Q: What does DFT-r2SCAN give for Na2AgTlF6 (space group R3) (-2% biaxial strain in the (11-20) plane)?
A: The volume is 14.6 Å³/atom.

Task: estimate the DFT-PBEsol result for monoclinic OsRuRh8 (space group P2/m).
Answer: volume 13.5 Å³/atom

Task: estimate the MACE-MPA-0 (machine-learned potential) result for orthorhombic indium tantalate (space group P21212).
Answer: volume 12.6 Å³/atom
In experiments on InTaO4 (P2/c), the volume is 11.98 Å³/atom (diffraction).

Q: What does DFT-HSE06 give for trigonal Mg3Pd4Ga2 (space group P-3m1) (+2.4% equibiaxial strain in (0001))?
A: The volume is 16.0 Å³/atom.

Q: What does DFT-HSE06 give for TiNbRu2Co2 (space group Imm2) (+2.25% biaxial strain in the (010) plane)?
A: The volume is 13.8 Å³/atom.

Q: What does MACE-MPA-0 (machine-learned potential) give for hexagonal Sc4InGaN2 (space group P-6m2)?
A: The volume is 16.6 Å³/atom.

Q: What does DFT-r2SCAN give for A15 Cr3Pt (remark: doubtful: a missing or small moment may come from starting with too little spin, or none)?
A: The volume is 12.5 Å³/atom.
When it is measured, the volume is 13.08 Å³/atom (diffraction).

Q: What does DFT-r2SCAN give for RhAgRu6 (space group P2/m)?
A: The volume is 14.0 Å³/atom.